DFT results

| Compound | Space group | experiment | Method | Result |
|---|---|---|---|---|
| LiH (lithium hydride) | I4̄3d | LiH (Fm-3m): volume = 8.16 Å³/atom (diffraction) | DFT-PBE | cell volume per atom 9.7 Å³/atom |
| Co3O5(OH) | Pmn21 | - | DFT (r2SCAN) | G 155 GPa; Young's modulus 384 GPa |